We ran HSE06@PBE on a neutral O vacancy (V_O) (site 2 of 2) in orthorhombic lanthanum aluminum oxide LaAlO3 (Imma) (supercell of 40 atoms) and found that its theoretical widest gap near the Fermi level is 3.171 eV and its theoretical gap between filled and empty levels is 2.332 eV. In the lab, undoped LaAlO3 (R-3c) shows a band gap of 5.6 eV (single crystal, optical measurement).
We ran DFT (PBEsol) on the (101) surface of RhPb2 (I4/mcm) (6.6 Å film) and found that its surface energy is 0.72 J/m2.
We ran PBE+D3(BJ) on a free-standing 2D crystal of orthorhombic zirconium molybdenum sulfide ZrMoS4 (Pmmn) (1-layer slab) and found that its work function is 6.11 eV.
We ran DFT (PBEsol) on a (001) slab of monoclinic intermetallic Cu3Al2 (C2/m) (d_slab = 15.5 Å) and found that its work function is 4.47 eV.
When orthorhombic GaAlPN (Pmm2) is calculated with r2SCAN meta-GGA (remark: doubtful), the density of states within about 0.4 eV of the Fermi level is 0.033 states/eV per atom.
We ran optB88-vdW on the (100) surface of Ni2InBi (Pmn21) (8.0 Å film) and found that its density of states within about 0.2 eV of the Fermi level is 0.749 states/eV per atom.
We ran SevenNet-l3i5 (machine-learned potential) on orthorhombic Zr2S3O (Pmc2_1) and found that its shear modulus (Hill average) is 50.87 GPa, its Young's modulus (Hill average) is 133.1 GPa, its highest zone-centre vibration of the computed cell is 489.6 cm⁻¹, its Poisson's ratio (Hill average) is 0.308, its longitudinal speed of sound in a polycrystal is 6.021 km/s and its transverse speed of sound in a polycrystal is 3.169 km/s.
We ran optB86b-vdW on a Cu substitutional on Zn (Cu_Zn) (site 1 of 3) in trigonal Cd3Zn3S5Te (P3m1) (1 out of 9) (remark: doubtful: it includes the strain energy of another functional's geometry) and found that its substitution energy is 1.52 eV.
We ran DFT (PBE) on a (110) film of V2CB (about 8 Å thick ({100} on the underlying cubic axes), with Ti for the outermost V) and found that its density of states within about 0.2 eV of the Fermi level is 0.333 states/eV per atom.
When a Cd substitutional on In (Cd_In) (site 1 of 4) in trigonal indium gallium nitride In2GaN3 (P3m1) (doped with 25% cadmium) is calculated with PBE+D3, the theoretical gap between filled and empty levels is 0.000 eV.
We ran DFT (PBEsol) on a (110) slab of Heusler NbRu2Al (d_slab = 6.5 Å) and found that its mean distance to the nearest neighbour is 2.586 Å, its distance between the film's outermost nuclei is 4.556 Å and its shortest distance between two atoms is 2.541 Å.
When PtO2 (P63mc) is calculated with DFT-LDA (remark: doubtful: it includes the strain energy of another functional's geometry), the formation energy is -0.75 eV/atom. In experiments on PtO2 (phase not stated), the formation enthalpy is -134 kJ/mol (298 K).